At the GFN1-xTB (tight binding) level, diamond-cubic Ge shows a mean atomic volume of 24 Å³/atom. In the lab, it shows a volume of 22.63 Å³/atom (298 K, diffraction).
At the PBE level, galena (PbS) (+3.6% uniaxial strain parallel to [111]) shows a mean atomic volume of 27 Å³/atom. When unstrained PbS (Fm-3m) is measured, the volume is 26.15 Å³/atom (diffraction).
At the PBE level, high-temperature clinoenstatite (MgSiO₃) in C2/c shows a mean atomic volume of 11 Å³/atom. Measurements on MgSiO3 (Pbca) find a volume of 10.41 Å³/atom (diffraction).
According to PET-OMAD-S (machine-learned potential), ordered Sn₀.₁₂₅Ge₀.₈₇₅ in Amm2 (-1% uniaxial strain parallel to [100]) has a mean atomic volume of 24 Å³/atom.
At the PET-OMat-S (machine-learned potential) level, GeSi₂O₆ in C2 shows a mean atomic volume of 14 Å³/atom.
According to PBEsol, ordered In₀.₅Ga₀.₅P₀.₅As₀.₅ in Pm ((100) biaxial strain, ε = +2.4%) has a mean atomic volume of 24 Å³/atom.
According to PBE, AgAlTi₂O₆ in P4/mmm has a mean atomic volume of 11 Å³/atom.
According to Tersoff (force field), 3C-SiC in F-43m ((111) biaxial strain, ε = +2%) has a mean atomic volume of 11 Å³/atom. Measurements on unstrained SiC (F-43m) find a volume of 10.35 Å³/atom (diffraction).
At the SevenNet-l3i5 (machine-learned potential) level, Cd₃B₂Sn₃C₂ in P-6m2 shows a mean atomic volume of 18 Å³/atom.
According to PBEsol+D3, 2H-CuAlO2 in P63/mmc (+2.4% biaxial strain in the (0001) plane) has a mean atomic volume of 10 Å³/atom. When unstrained CuAlO2 (P63/mmc) is measured, the volume is 9.99 Å³/atom (diffraction).
According to r²SCAN, HfSiN2O in Cc has a mean atomic volume of 15 Å³/atom.
At the rSCAN level, ordered In₀.₅Al₀.₅Bi in P3m1 shows a mean atomic volume of 36 Å³/atom.
According to PBE, HgTe in F-43m (-0.8% uniaxial strain along [110]) has a mean atomic volume of 37 Å³/atom. As measured, unstrained HgTe (F-43m) has a volume of 34.01 Å³/atom (diffraction).
According to LDA, Sn2Mo2S7Se in P3m1 (+1% uniaxial strain along [11-20]) has a mean atomic volume of 19 Å³/atom.
At the optB88-vdW level, TiTaNbC3 in P-3m1 (P-3m1 order with 33% unlike pairs) shows a mean atomic volume of 11 Å³/atom.
According to optB88-vdW, Ca₄PBiO in I4mm ((100) biaxial strain, ε = +1%) has a mean atomic volume of 25 Å³/atom.
According to LDA, GeSiN2O in Cm (+1.5% biaxial strain in the (001) plane) has a mean atomic volume of 13 Å³/atom.
According to TPSS, CsRbAgSbCl₆ in F-43m has a mean atomic volume of 31 Å³/atom.
According to PET-MAD-S 1.6 (machine-learned potential), AgCuGa2Se4 in I-4 has a mean atomic volume of 23 Å³/atom.
According to PBE, MgHfO₃ in R3c has a mean atomic volume of 12 Å³/atom.
According to PBE, Ba₂Mn₂Sb₃Bi in Immm ((001) biaxial strain, ε = +3%) has a mean atomic volume of 32 Å³/atom.
At the LDA level, TaPtS₄ in P2/m shows a mean atomic volume of 18 Å³/atom.
According to PBEsol, Ca₂SnSb in Amm2 has a mean atomic volume of 29 Å³/atom.
At the PET-OMat-S (machine-learned potential) level, CuAuBr2 in R-3m shows a mean atomic volume of 22 Å³/atom.
At the PET-OMat-S (machine-learned potential) level, In₂O₃ in Fdd2 shows a mean atomic volume of 13 Å³/atom. Experiment gives In2O3 (R-3c) a volume of 12.61 Å³/atom (diffraction).
According to r²SCAN, Ti₂CoAl₃ in P4mm (P = 5 GPa) has a mean atomic volume of 14 Å³/atom.
At the r²SCAN level, cubic GaSb ((110) biaxial strain, ε = +2.4%) shows a mean atomic volume of 30 Å³/atom.
At the MACE-MPA-0 (machine-learned potential) level, SrTaRu₂Si₂ in P4mm shows a mean atomic volume of 20 Å³/atom.
According to PBEsol, Cd2SSe in P4/mmm has a mean atomic volume of 21 Å³/atom.
At the PET-OMat-S (machine-learned potential) level, Ag₃In₄ in I4/mmm ((001) biaxial strain, ε = -3%) shows a mean atomic volume of 21 Å³/atom.
According to LDA, ordered Ba₀.₅Sr₀.₅ZrO₃ in P4/mmm ((001) biaxial strain, ε = -3%) has a mean atomic volume of 13 Å³/atom.
According to PET-OMAD-S (machine-learned potential), Pt₅HgP in P4/mmm has a mean atomic volume of 16 Å³/atom.